Computed values

ordered ZrS1.5Se0.5 in P3m1, trigonal; PBE+D3(BJ) (remark: without LO-TO splitting); top zone-centre optical mode: 337 1/cm
NbRu3O8 in Cmmm, +1% biaxial strain in the (100) plane; GFN1-xTB (tight binding); V/N: 10.8 Å³/atom
Sr2RuZrO6 in P4/mmm, tetragonal, at a pressure of 8 GPa; r²SCAN; net spin moment: 0.20 μ_B/atom
IrAgCd4Al2 in R3m, rhombohedral; SevenNet-l3i5 (machine-learned potential); V/N: 20.3 Å³/atom
GeO2 in P3_121, trigonal, at a pressure of 6 GPa; HSEsol; calculated lowest direct bandgap: 5.579 eV; vs lab value: GeO2 (rutile, P42/mnm) at ambient pressure: band gap 4.68 eV
cubic WC, (110)-plane biaxial strain: -1.5%; r²SCAN+D3(BJ)-ATM+SOC; density of states within about 0.2 eV of the Fermi energy: 0.498 states/eV per atom; strain energy: 9.767 meV/atom; direction-averaged in-plane stress σ_ip (positive for tension): -10.52 GPa
TaSnS4 in Cmmm; PW91; V/N: 23.1 Å³/atom
wurtzite GaN in P6_3mc, hexagonal; optB88-vdW; G_VRH: 101.4 GPa; Hill Young's modulus E_H: 253.8 GPa; C11: 316.2 GPa; C12: 112.8 GPa; C13: 79.55 GPa; vs lab value: shear modulus 121 GPa (wurtzite, single crystal, indentation), Young's modulus 294 GPa, C11 390 GPa (wurtzite, single crystal, bulk), C12 145 GPa (single crystal, 300 K), C13 106 GPa (wurtzite, single crystal, bulk)
CoPtSi2 in Pm, monoclinic; DFT-LDA; E_form: -0.73 eV atom⁻¹
AgCrS2 in R3m, -1.5% uniaxial strain along [1-100]; GGA-PBE; net spin moment: 0.75 μ_B/atom
BaSrHf2O6 in P4/mmm, -1% biaxial strain in the (001) plane; PET-OMat-S+D3(BJ) (machine-learned potential); strain energy: 3.469 meV/atom; direction-averaged in-plane stress σ_ip (positive for tension): -4.019 GPa
GaSe, 2D sheet; PBE0@PBE; calculated VBM–CBM gap: 3.71 eV
W2CSi in R-3m, rhombohedral; r²SCAN; density of states within about 0.2 eV of the Fermi energy: 0.493 states/eV per atom; average electron speed at the Fermi level: 5.256 10⁵ m/s
ordered Sn0.5Ge0.5S in P2_1/m, monoclinic; DFT-LDA (remark: doubtful); effective mass of electrons: 0.23 m_0
WMoO4 in P-6m2, +1% uniaxial strain along [1-100]; PET-MAD-S 1.6+D3(BJ) (machine-learned potential) (remark: without LO-TO splitting); top zone-centre optical mode: 776 1/cm
Na4CdTl3 in P-4m2, tetragonal; WC; calculated VBM–CBM gap: 0.00 eV
La2Pd2Pb in P4/mbm; rSCAN (remark: doubtful: it includes the strain energy of another functional's geometry); E_form: -0.90 eV atom⁻¹
Sc2GeSiO7 in Cm, monoclinic, (001)-plane biaxial strain: +1.6%; HSE (remark: doubtful: it includes the strain energy of another functional's geometry); strain energy: 1.659 meV/atom
K4TiSe4 in P-43m; GGA-PBE (remark: doubtful); effective mass of electrons: 1.80 m_0
Mo in Im-3m; r²SCAN; density of states within about 0.2 eV of the Fermi energy: 0.567 states/eV per atom; average electron speed at the Fermi level: 8.304 10⁵ m/s; direction-averaged Drude plasma frequency: 8.623 eV; orientation-averaged ρλ product: 6.267 10⁻¹⁶ Ω m²; vs lab value: plasma energy 7.46 eV (by Drude fit to optical constants); Mo (Im-3m): product of resistivity and mean free path 6.2 10⁻¹⁶ Ω m² (film, 295 K, by Fuchs' model, Fuchs-Sondheimer fit of resistivity against thickness)
HfTi3N4 in Pm-3m; GGA-PBEsol; density of states within about 0.2 eV of the Fermi energy: 0.420 states/eV per atom; G_VRH: 190.2 GPa; Hill Young's modulus E_H: 468.4 GPa; C11: 645.9 GPa; C12: 113.3 GPa; C44: 151.4 GPa
rock-salt ScS in Fm-3m, cubic, (110)-plane biaxial strain: +1.5%; GGA-PBE (remark: without LO-TO splitting); top zone-centre optical mode: 302 1/cm
ordered AlP0.5As0.5 in P3m1, trigonal; DFT-LDA; incompressibility: 82 GPa
ordered Ta0.5Nb0.5Ru3 in P4/mmm, tetragonal, (001)-plane biaxial strain: +1.6%; GGA-PBE; density of states within about 0.2 eV of the Fermi energy: 1.138 states/eV per atom
MoTe2 in P21/m; PBE+D3(BJ); density of states within about 0.4 eV of the Fermi energy: 0.368 states/eV per atom
CsRbCl8 in Pc; PET-OMat-S (machine-learned potential); E_form: -1.07 eV atom⁻¹
AuAlCl4 in C2/m, monoclinic, at a pressure of 1 GPa; PBE+D3(BJ); calculated lowest direct bandgap: 1.884 eV
SrPd2As2 in I4/mmm, tetragonal; r²SCAN; D_calc: 7.501 g/cm³; average distance from each atom to its closest neighbor: 2.716 angstrom; lattice parameter along the a axis: 4.396 angstrom; unit-cell edge length c: 10.32 angstrom; ⟨d⟩ from the Sr site to its 18 NNs: 3.431 angstrom; vs lab value: a = 4.383, c = 10.179 Å
ordered In0.5Al0.5P0.5Sb0.5 in R3m, rhombohedral; r²SCAN; lowest q = 0 optical phonon frequency ν_opt (minus sign if imaginary): 55.12 1/cm
ZnFe2HfO6 in R3, rhombohedral, +1.5% [0001]/[11-20] shear strain; PET-OMat-S (machine-learned potential); strain energy: 0.452 meV/atom; stress in shear: 0.868 GPa
LiBiCl4 in C2/m, monoclinic; PBE+D3(BJ) (remark: doubtful); hole effective mass (harmonic mean over directions): 1.596 m_0
ZnIn2S4 in P63mc, -3% uniaxial strain along [1-100], other dimensions held; PBE+D3(BJ); lowest q = 0 optical phonon frequency ν_opt (minus sign if imaginary): 16.48 1/cm